According to DFT (r2SCAN), Li2PdAl (F-43m) (partner: Al(111), face: (1 1 1)) has a work of adhesion at the interface with Al(111) calculated with the r2SCAN functional of 1.38 J m⁻² and an adhesion-to-cohesion ratio for contact with aluminum (111) at the r²SCAN level of 0.73.
According to GW (G₀W₀@HSE06), tetradymite-type Sb2Te2Se (R-3m, rhombohedral) (start: HSE06) has a computed electronic band gap of 0.44 eV. In the lab, it shows a band gap of 0.34 eV (296 K, optical transmission).
At the hybrid DFT (HSE06) level, Nd2PtO4 (I4/mmm) (remark: 4f levels left out) shows a computed E_g^dir of 2.39 eV.
At the the study of adsorption in BEEF-vdW (on RPBE's structures) level, the (100) surface of ZrPd6Zn (P4/mmm) shows a BEEF-vdW ensemble spread in ΔE_ads(CO) of 0.14 eV.